monoclinic SnGe$_{3}$S$_{4}$ [Pm], -2.4% biaxial strain in the (001) plane by mBEEF -> computed direct band gap 1.031 eV; vs observed: Ge0.75Sn0.25S (Pnma): smallest direct gap 1.43 eV (nanostructure, diffuse reflectance)
tetragonal KTaN$_{2}$ [I$\bar{4}$2d] by GW (G0W0@PBEsol) -> computed direct band gap 3.516 eV; vs observed: KTaN2 (Pbca): band gap 2.5 eV (powder, diffuse reflectance)
InSb2S [P-1], on the lattice of InSb2Se by rVV10 -> computed direct band gap 0.624 eV
monoclinic Al$_{2}$SeS [P2/m] by evGW@r²SCAN -> computed direct band gap 3.113 eV
tetragonal Rb$_{2}$HgSiSe$_{4}$ [I$\bar{4}$2m] by r²SCAN+SOC -> computed direct band gap 2.280 eV
tetragonal Al$_{4}$N$_{3}$P [I$\bar{4}$2m] by HSE12 -> computed direct band gap 2.569 eV
NiAs-type MgO [P6$_{3}$/mmc] by DSH -> computed direct band gap 8.013 eV; vs observed: MgO (Fm-3m): band gap 7.8 eV (direct)
monoclinic SiBr$_{2}$Cl [C2/m], at 1.5 GPa by LDA -> computed direct band gap 4.085 eV